Computed values

compound & symmetry & lab value & theory & remark & result \\
\hline
ordered EuIn$_{1.5}$Al$_{0.5}$ & P3m1 & - & r2SCAN & the magnetic order is undecided & maximum atomic magnetic moment μ$_{max}$ 6.88 μB; magnetization 1.02 T; magnitude of the spin polarization at the Fermi level 63 %; energy by which FM order is favored over the best competing order 9 meV per magnetic atom \\
YMn15Ni16 & Fm-3m & - & r2SCAN & - & maximum atomic magnetic moment μ$_{max}$ 3.82 μB; magnetization 2.05 T; magnitude of the spin polarization at the Fermi level 42 %; energy by which FM order is favored over the best competing order 21 meV per magnetic atom \\
CoMoSeO6 & P21 & - & r2SCAN+U+rVV10 & - & maximum atomic magnetic moment μ$_{max}$ 2.61 μB; magnetization 0.00 T; energy by which FM order is favored over the best competing order -10 meV per magnetic atom \\
V$_{4}$Zn$_{2}$O$_{9}$ & P1 & - & r2SCAN+U+rVV10 & - & maximum atomic magnetic moment μ$_{max}$ 1.41 μB; magnetization 0.47 T; energy by which FM order is favored over the best competing order 5 meV per magnetic atom \\
CeB4 & P4/mbm & - & r2SCAN+rVV10 & - & maximum atomic magnetic moment μ$_{max}$ 0.15 μB; magnetization 0.04 T; magnitude of the spin polarization at the Fermi level 20 % \\
Bi$_{7}$Al$_{8}$WB$_{16}$O$_{48}$ & C2 & - & r2SCAN & the magnetic order is undecided & maximum atomic magnetic moment μ$_{max}$ 1.17 μB; magnetization 0.03 T; energy by which FM order is favored over the best competing order 0.0 meV per magnetic atom \\
CuMnO2 & C2/m & ordered moment 3.03 μB (for Mn, 4 K, neutron powder diffraction) & r2SCAN & - & maximum atomic magnetic moment μ$_{max}$ 3.26 μB; magnetization 0.00 T; energy by which FM order is favored over the best competing order -49 meV per magnetic atom \\
orthorhombic Ni$_{3}$As$_{2}$O$_{8}$ & - & - & r2SCAN+U & the magnetic order is undecided & maximum atomic magnetic moment μ$_{max}$ 1.71 μB; magnetization 0.17 T; energy by which FM order is favored over the best competing order -4 meV per magnetic atom \\
Ti16Fe15Ge & Fm-3m & - & r2SCAN & the magnetic order is undecided & maximum atomic magnetic moment μ$_{max}$ 1.96 μB; magnetization 0.19 T; magnitude of the spin polarization at the Fermi level 9 % \\
U$_{2}$O$_{2}$Se & P$\bar{3}$m1 & - & r2SCAN & - & maximum atomic magnetic moment μ$_{max}$ 2.13 μB; magnetization 0.00 T; magnitude of the spin polarization at the Fermi level 0.00 %; energy by which FM order is favored over the best competing order -215 meV per magnetic atom \\
inverse Heusler CoFe$_{2}$Si & - & saturation moment per atom 1.248 μB (inverse Heusler Xa (Hg2CuTi type)) & r2SCAN & - & maximum atomic magnetic moment μ$_{max}$ 2.81 μB; magnetization 1.42 T; magnitude of the spin polarization at the Fermi level 15 %; energy by which FM order is favored over the best competing order 127 meV per magnetic atom \\
MnRb$_{2}$Te$_{2}$ & Ibam & - & r2SCAN & - & maximum atomic magnetic moment μ$_{max}$ 4.33 μB; magnetization 0.00 T; energy by which FM order is favored over the best competing order -103 meV per magnetic atom \\
Sc3VO & P4/mmm & - & r2SCAN & - & maximum atomic magnetic moment μ$_{max}$ 2.99 μB; magnetization 0.00 T; magnitude of the spin polarization at the Fermi level 0.00 %; energy by which FM order is favored over the best competing order -189 meV per magnetic atom \\
Fe5Zn3 & Cmmm & - & r2SCAN & the magnetic order is undecided & maximum atomic magnetic moment μ$_{max}$ 2.85 μB; magnetization 1.57 T; magnitude of the spin polarization at the Fermi level 42 %; energy by which FM order is favored over the best competing order 0.0 meV per magnetic atom \\
IrW$_{2}$Ti$_{8}$ & C2/m & - & r2SCAN & the magnetic order is undecided & maximum atomic magnetic moment μ$_{max}$ 0.22 μB; magnetization 0.00 T; magnitude of the spin polarization at the Fermi level 0.00 %; energy by which FM order is favored over the best competing order -2 meV per magnetic atom \\
Sn$_{3}$RhMn$_{2}$ & Cmmm & - & r2SCAN & - & maximum atomic magnetic moment μ$_{max}$ 3.66 μB; magnetization 0.00 T; magnitude of the spin polarization at the Fermi level 0.00 %; energy by which FM order is favored over the best competing order -123 meV per magnetic atom \\
WIn$_{24}$As$_{7}$Te$_{24}$ & Cm & - & r2SCAN+rVV10 & the magnetic order is undecided & maximum atomic magnetic moment μ$_{max}$ 0.66 μB; magnetization 0.01 T; energy by which FM order is favored over the best competing order 0.0 meV per magnetic atom \\
Al$_{2}$Co$_{5}$Tc & I4/mmm & - & r2SCAN & - & maximum atomic magnetic moment μ$_{max}$ 2.04 μB; magnetization 0.99 T; magnitude of the spin polarization at the Fermi level 26 %; energy by which FM order is favored over the best competing order 45 meV per magnetic atom \\
Ni8CoRh15O32 & P-1 & - & HSE06 & the magnetic order is undecided & maximum atomic magnetic moment μ$_{max}$ 1.67 μB; magnetization 0.00 T; energy by which FM order is favored over the best competing order -1 meV per magnetic atom \\
Sr2CuTeO6 & I4/m & ordered moment 0.69 μB (tetragonal double perovskite, powder, for Cu, 1.5 K, neutron diffraction) & r2SCAN+U+rVV10 & - & maximum atomic magnetic moment μ$_{max}$ 0.73 μB; magnetization 0.00 T; energy by which FM order is favored over the best competing order -4 meV per magnetic atom \\
Ga$_{3}$MoN$_{20}$O$_{56}$ & P1 & - & r2SCAN+rVV10 & the magnetic order is undecided & maximum atomic magnetic moment μ$_{max}$ 1.18 μB; magnetization 0.01 T; energy by which FM order is favored over the best competing order 0.0 meV per magnetic atom \\
V$_{2}$Yb$_{2}$O$_{7}$ & Fd$\bar{3}$m & net moment 0.482 μB/atom (give or take 0.1, at 4.2 K, by bulk magnetic measurements) & r2SCAN & - & maximum atomic magnetic moment μ$_{max}$ 0.77 μB; magnetization 0.00 T; energy by which FM order is favored over the best competing order -4 meV per magnetic atom \\
ordered Fe$_{5}$Ga$_{0.5}$Al$_{2.5}$ & I422 & - & r2SCAN & the magnetic order is undecided & maximum atomic magnetic moment μ$_{max}$ 2.68 μB; magnetization 1.37 T; magnitude of the spin polarization at the Fermi level 34 %; energy by which FM order is favored over the best competing order 3 meV per magnetic atom \\
Au$_{3}$F$_{8}$ & P2$_{1}$/c & - & r2SCAN+rVV10 & the magnetic order is undecided & maximum atomic magnetic moment μ$_{max}$ 0.57 μB; magnetization 0.08 T; energy by which FM order is favored over the best competing order 0.0 meV per magnetic atom \\